{"formula": "Ni₃Pt₃RuMn", "sg": "P4mm", "case": "+2% biaxial strain in the (001) plane", "xc": "SevenNet-0 (machine-learned potential)", "remark": "doubtful: it relaxed to a cell whose proportions differ from the given one's by over 8%", "average volume per atom [Å³ per atom]": 13.2}
{"formula": "TiSrO₃", "sg": "Amm2", "case": "-3% uniaxial strain along [001]", "observed": "unstrained TiSrO3 (Pm-3m): volume 11.91 Å³/atom (diffraction)", "xc": "rigid-ion Morse (force field)", "average volume per atom [Å³ per atom]": 11.9}
{"formula": "ordered In₀.₅Ga₀.₅P", "sg": "P3m1", "case": "+0.8% biaxial strain in the (0001) plane", "xc": "MACE-MPA-0 (machine-learned potential)", "average volume per atom [Å³ per atom]": 24.1}
{"formula": "Al₂YScO₆", "sg": "P-3m1", "xc": "SevenNet-l3i5 (machine-learned potential)", "average volume per atom [Å³ per atom]": 11.3}
{"formula": "beta-quartz SiO₂", "observed": "volume 13.23 Å³/atom (diffraction)", "xc": "r²SCAN", "average volume per atom [Å³ per atom]": 13.7}
{"formula": "NiFeMn₂", "sg": "P2/m", "case": "-1.6% biaxial strain in the (001) plane", "xc": "MEAM (force field)", "average volume per atom [Å³ per atom]": 11.7}
{"formula": "Cd5S4Se", "sg": "Imm2", "case": "+1.2% uniaxial strain along [001]", "xc": "PBEsol", "average volume per atom [Å³ per atom]": 25.5}
{"formula": "PtCs₂", "sg": "P6₃/mmc", "xc": "MACE-MPA-0 (machine-learned potential)", "average volume per atom [Å³ per atom]": 42.1}
{"formula": "HgPbSSe", "sg": "P3m1", "case": "at 2 GPa", "xc": "PBE", "average volume per atom [Å³ per atom]": 31.9}
{"formula": "HgZnSe2", "sg": "P3m1", "case": "P3m1 order with 12% unlike pairs", "xc": "PBEsol", "average volume per atom [Å³ per atom]": 25.6}
{"formula": "ordered CsCl₀.₅Br₀.₅", "sg": "P4/mmm", "case": "+2.4% biaxial strain in the (001) plane", "xc": "LDA", "average volume per atom [Å³ per atom]": 35.0}
{"formula": "Cd₂HgSeTe₂", "sg": "Imm2", "xc": "Stillinger-Weber (force field)", "average volume per atom [Å³ per atom]": 31.8}
{"formula": "Ag₇CuO₄", "sg": "R-3m", "case": "-2% biaxial strain in the (10-10) plane", "xc": "CHGNet 0.3.0 (machine-learned potential)", "average volume per atom [Å³ per atom]": 17.8}
{"formula": "CdPb₂Se₃", "sg": "P-3m1", "xc": "PET-MAD-S 1.6 (machine-learned potential)", "average volume per atom [Å³ per atom]": 27.2}
{"formula": "WZ AlAs", "observed": "AlAs (F-43m): volume 22.67 Å³/atom (diffraction)", "xc": "PBE+D3(BJ)", "average volume per atom [Å³ per atom]": 22.8}
{"formula": "ordered Mg₀.₅Zn₀.₅O", "sg": "P-4m2", "case": "at 5 GPa", "xc": "PBE+D3(BJ)-ATM", "average volume per atom [Å³ per atom]": 11.6}
{"formula": "HgBa", "sg": "Pm-3m", "xc": "PBE+D3", "average volume per atom [Å³ per atom]": 35.8}
{"formula": "hexagonal Rb₃Sb", "case": "-4.5% uniaxial strain along [1-100]", "xc": "MACE-MPA-0 (machine-learned potential)", "average volume per atom [Å³ per atom]": 49.5}
{"formula": "GeSb₂Se₄", "sg": "I-4m2", "case": "at 1.5 GPa", "xc": "PBE", "average volume per atom [Å³ per atom]": 25.9}
{"formula": "Ni₅Pd₂PtSi₈", "sg": "Pm", "case": "-4.5% biaxial strain in the (100) plane", "xc": "PET-OMat-S (machine-learned potential)", "average volume per atom [Å³ per atom]": 12.8}
{"formula": "CsCl-type TiNi", "observed": "TiNi (P21/m): volume 13.64 Å³/atom (diffraction)", "xc": "PBEsol", "average volume per atom [Å³ per atom]": 13.1}
{"formula": "AuInSb₂", "sg": "P3m1", "xc": "r²SCAN+rVV10", "average volume per atom [Å³ per atom]": 31.2}
{"formula": "cubic PtK₂Br₆", "observed": "volume 30.80 Å³/atom (diffraction)", "xc": "PET-OMat-S (machine-learned potential)", "average volume per atom [Å³ per atom]": 32.8}
{"formula": "Cd₄As₂Se", "sg": "P-6m2", "xc": "MACE-MPA-0 (machine-learned potential)", "average volume per atom [Å³ per atom]": 31.1}